Calculated properties

ordered Hf$_{0.375}$Ti$_{0.625}$N (Pmmm, #47) by PBE → average volume per atom 11 Å³/atom
hcp Y (P63/mmc) by PW91 → average volume per atom 32 Å³/atom; vs measured: volume = 33.79 Å³/atom (diffraction)
ordered Sc$_{0.8}$Al$_{0.2}$N (R$\bar{3}$m, #166), +5.4% shear strain between [11-20] and [0001] by PBEsol → strain-induced change in total energy 14.70 meV/atom, shearing stress (τ) 8.205 GPa
NiO (nickelous oxide) (P4/nmm, #129), on the lattice of GeO by r2SCAN+rVV10 → mean nearest-neighbour distance 1.832 Å, average distance from the Ni site to its 4 nearest neighbors 1.832 Å